DFT results

crystal; space group; system; method; remark; result; experiment
C6 N6 O3; No. 176; under 2 GPa; HSE06+D3(BJ); -; lowest optical phonon at the zone centre (negative if imaginary) 74.02 cm⁻¹; -
Ag2 Cd1 Ge1 S3 Se1; No. 8; -; PBEsol; -; volume 23.0 Å³/atom; -
Ni1 P1 Se1; No. 156; -; BEEF-vdW; -; calculated band gap 0.00 eV; -
C2 Cs1 Cu1; No. 123; -; HSE06; -; "density 3.158 g/cm³; mean distance to the nearest neighbour 1.954 Å; lattice constant a 4.838 Å; lattice constant c 4.953 Å; mean distance from the Cu site to its 2 nearest neighbours 1.856 Å"; -
As1 Mg1 P1 Pb1; No. 24; -; GLLB-SC; -; hole mass (harmonic mean over directions) 0.162 m_e; -
Be1 Cu2 S4 Si1; No. 121; -; PBEsol; -; static dielectric constant 9.4; -
Ag2 Ba1 La1 Zn2; No. 164; -; PET-OMAD-S (machine-learned potential); without LO-TO splitting; highest zone-center phonon 142 cm-1; -
ZrGaSi; P-6m2; -; AM05; -; "density of states within about 0.2 eV of the Fermi level 0.611 states/eV per atom; mean Fermi velocity 5.863 10⁵ m/s"; -
ScPd2Zn2; P-3m1; -; SCAN+rVV10; doubtful: the cell isn't fully relaxed; density of states within about 0.2 eV of the Fermi level 0.468 states/eV per atom; -
Ag3 In2 Sc1 Te6; No. 5; -; SevenNet-0 (machine-learned potential); -; formation energy -0.44 eV/atom; -
Ba1 Mg2 P2; No. 70; -; PET-OMAD-S (machine-learned potential); without LO-TO splitting; highest zone-center phonon 379 cm-1; -
Cd2 Hg2 Mg1 S6 Zn1; No. 8; biaxial ε_∥ = -3%, (001) plane; MS1; -; calculated smallest direct gap 1.179 eV; -
Cu1 In2 Sb1 Se2; No. 119; -; PET-OMat-S+D3(BJ) (machine-learned potential); -; "shear modulus (Hill average) 18.77 GPa; Young's modulus (Hill average) 50.17 GPa; elastic constant C11 86.11 GPa; elastic constant C12 30.26 GPa; elastic constant C13 43.53 GPa; elastic constant C33 56.76 GPa"; -
Ag1 Mg4 Sc1; No. 123; -; PBEsol; doubtful; resistivity at 300 K 16.0 μΩ cm; -
Li3NbO4; I4/mmm; -1.5% biaxial strain in the (110) plane; r2SCAN; -; volume 8.7 Å³/atom; unstrained Li3NbO4 (C2/m): volume 9.48 Å³/atom (300 K, diffraction)
ordered Ga0.6Al0.4As0.2Sb0.8; No. 160; -; PBEsol; without LO-TO splitting; highest zone-center phonon 326 cm-1; -